We ran DFT-PBEsol on the (10$\bar{1}$0) face of hcp scandium (#194) (11.4 Å thick film) and found that its mean distance to the nearest neighbour is 3.109 Å, its distance between the film's outermost nuclei is 9.322 Å and its shortest distance between two atoms is 3.056 Å.
When the (11$\bar{2}$0) face of wurtzite cadmium sulphide (12.4 Å thick film) is calculated with Stillinger-Weber (force field), the surface energy is 0.92 J/m2.
When neutral antisite Mg on the Y sublattice (next to 12 Y) in MgY (#187) (24 atoms per supercell) is calculated with PBE+D3(BJ)-ATM+SOC, the density of states within about 0.4 eV of the Fermi level is 1.120 states/eV per atom.
We ran DFT-PBEsol on the (010) surface of Mg2Bi (Amm2) (3.5 Å film) (remark: doubtful) and found that its work function is 3.92 eV.
We ran HSE06@PBE on a neutral Se-on-Te antisite (site 2 of 2) in In4TeSe2S (P3m1) (48-atom cell) and found that its calculated widest gap near the Fermi level is 0.729 eV and its calculated gap between filled and empty levels is 0.729 eV.
When W-site Mo in ThWB$_{4}$ (#65) (substitution level 1/4) is calculated with DFT-PBEsol, the density of states within about 0.4 eV of the Fermi level is 0.320 states/eV per atom.
We ran DFT (LDA) on neutral antisite Sn on the Se sublattice (next to 3 Nb) in NbSnS$_{2}$Se$_{2}$ (#156) (24 atoms per supercell) and found that its density of states within about 0.4 eV of the Fermi level is 0.415 states/eV per atom.
In experiments on Sb2Se3 (orthorhombic, Pbnm setting, Pnma), the ionisation energy is 5.13 eV ((100) face, XPS valence band edge and secondary electron cut-off). When a sheet of rhombohedral Sb2Se3 (R-3m) (1 layer) is calculated with PBE+D4, the ionization potential is 5.38 eV.
When NbMnB2 (Amm2) is calculated with DFT-PBE, the density of states within about 0.2 eV of the Fermi level is 0.555 states/eV per atom, the mean Fermi velocity is 2.946 10⁵ m/s, the spin polarisation near the Fermi level is 36.17 % and the largest spin moment on one atom is 1.937 μB.
We ran PET-OMAD-S (machine-learned potential) on a neutral Si vacancy defect (next to 9 Si, 3 Ti and 2 W) in TiWSi$_{4}$ (#22) (36-atom supercell, referenced to the pure elements) and found that its formation energy is 1.70 eV.
We ran PBE+D3(BJ) on WMoS$_{2}$Se$_{2}$ (#8) and found that its formation energy is -0.80 eV/atom.
We ran vdW-DF-C09 on the (110) face of cubic boron phosphide (16.1 Å thick film) and found that its electron affinity is 5.05 eV.
We ran DFT-PBEsol on the (11$\bar{2}$0) face of WMo$_{2}$N$_{3}$ (#187) (7.1 Å thick film) and found that its mean distance to the nearest neighbour is 2.096 Å, its distance between the film's outermost nuclei is 5.562 Å and its shortest distance between two atoms is 2.044 Å.
When Al-site Ga in D019 yttrium trialuminide (#194) (substitution level 1/18) is calculated with DFT-r2SCAN (remark: doubtful: it includes the strain energy of another functional's geometry), the substitution energy is -0.17 eV.
We ran PBE+D3 on the (110) surface plane of cubic Cs₂AgGaF₆ (Fm3̄m) (d_slab = 12.7 Å) and found that its ionization potential is 6.40 eV.
As measured, GaN (F-43m) has a = 4.52 Å (3C, 298 K). When zinc-blende gallium(III) nitride is calculated with DFT-r2SCAN, the lattice constant a is 4.498 Å.
In experiments on Ga2O3 (C2/m), the volume is 10.44 Å³/atom (273 K, diffraction). When corundum-type gallium(III) oxide is calculated with PET-OMat-S (machine-learned potential), the volume is 10.1 Å³/atom.
When Sn substituting for Al (4-fold site) in Al2NP (P3m1) (under +1% of biaxial strain in the (0001) plane (on the ordered crystal's own axes), 1 in 18) is calculated with DFT-PBEsol, the lattice constant a is 3.490 Å, the lattice constant c is 5.812 Å, the mean distance from the doped site to its nearest neighbour is 2.143 Å and the change in volume per atom is 1.235 %.
In experiments on SiO2 (amorphous), the ionisation energy is 9.4 eV. When the (0001) face of low quartz (silicon dioxide) (5.5 Å thick film) is calculated with HSE06@PBE, the ionization potential is 9.62 eV.
We ran DFT-PBE on Pb$_{2}$SnSe$_{3}$ (#71) (remark: doubtful: it includes the strain energy of another functional's geometry) and found that its formation energy is -0.52 eV/atom.
We ran PBE+D3 on Bi substituting for Ge (site 1 of 3) in Si3Ge3N8 (Pm) (1 in 6) (remark: doubtful: the moment doesn't fit the electron count, so bands are partly filled on this k-mesh) and found that its net spin moment of the cell is 0.500 μB and its largest spin moment on one atom is 0.120 μB.
When the (100) face of YCu$_{2}$ (#74) (4.2 Å thick film) is calculated with MACE-MPA-0 (machine-learned potential), the surface energy is 1.23 J/m2.
We ran PET-OMAD-S (machine-learned potential) on SnGeCSi$_{9}$ (#8) and found that its shear modulus (Hill average) is 48.37 GPa, its Young's modulus (Hill average) is 122.6 GPa, its highest zone-centre vibration of the computed cell is 649.6 cm⁻¹, its Poisson's ratio (Hill average) is 0.268, its Vickers hardness (empirical estimate) is 7.304 GPa and its longitudinal speed of sound in a polycrystal is 6.830 km/s.
When a neutral N vacancy defect in TaNbCN (#160) (28-atom supercell, referenced to the pure elements) is calculated with DFT-r2SCAN, the formation energy is 1.72 eV.
We ran DFT (LDA) on Se-site Br (site 3 of 3) in MoWSSe$_{3}$ (#156) (substitution level 1/12) (remark: doubtful: it includes the strain energy of another functional's geometry) and found that its substitution energy is 0.56 eV.
We ran DFT-PBEsol on MgY$_{2}$Ge$_{2}$ (#127) and found that its lattice constant a is 7.201 Å, its lattice constant c is 4.189 Å, its density is 5.311 g/cm³, its mean distance to the nearest neighbour is 2.742 Å and its mean distance from Ge to its nearest neighbour is 2.511 Å.
We ran PBE+D3(BJ) on a freestanding sheet of Sn$_{3}$S$_{2}$Se$_{4}$ (#8) (layer number N = 1) and found that its formation energy is -0.34 eV/atom.
We ran WC on W$_{2}$CrMoO$_{12}$ (#25) (remark: doubtful: the cell and its end members may not have kept one structure) and found that its energy of mixing from WMoO6 and WCrO6 in the Amm2 structure is 20.51 meV/atom.
Experimentally, HfN (Fm-3m) has a work function of 3.7 eV. We ran PW91 on the (10$\bar{1}$0) face of hafnium mononitride (HfN) (#194) (10.9 Å thick film) and found that its work function is 3.82 eV.
When the (11$\bar{2}$0) face of GeSb$_{2}$Se$_{4}$ (#166) (9.6 Å thick film) is calculated with DFT-r2SCAN (remark: doubtful: the cell's symmetry or starting geometry may have kept it from a lower structure), the density of states within about 0.2 eV of the Fermi level is 0.266 states/eV per atom.
We ran DFT-PBE on the (100) face of rhodium dioxide (RhO$_{2}$) (#136) (8.9 Å thick film) and found that its density of states within about 0.2 eV of the Fermi level is 0.861 states/eV per atom.
When the (010) face of CSi$_{7}$ (#8) (9.1 Å thick film) is calculated with DFT-r2SCAN, the surface energy is 1.34 J/m2.